Benchmark for tetragonal PbTiO3

Thermal expansion at 300 K: calculated: r2SCAN 6.4 10⁻⁶/K; PET-OMAD-S (machine-learned potential) 3.173 10⁻⁶/K; PBEsol 0.26 10⁻⁶/K | lab: -6.63 10⁻⁶/K (298 to 763 K, mean coefficient of the unit-cell volume); -6 10⁻⁶/K (perovskite, ceramic)
Polarization: calculated: r2SCAN 117 μC/cm²; r2SCAN, at 0 K, by one route 116.5 μC/cm² | lab: 75 μC/cm² (spontaneous polarisation, single crystal, 298 K, approximate)
Young's modulus: calculated: MACE-MPA-0 (machine-learned potential) 104.8 GPa; PET-MAD-S 1.6+D3(BJ) (machine-learned potential) 123 GPa; PBE+U 93.85 GPa; PBEsol 115.2 GPa; r2SCAN+rVV10 133 GPa; r2SCAN+U 108 GPa; LDA 148.9 GPa; rev-vdW-DF2 119.6 GPa; PBE 95.86 GPa; PET-OMAD-S (machine-learned potential) 107.9 GPa; r2SCAN 110 GPa | lab: 81 GPa (298 K)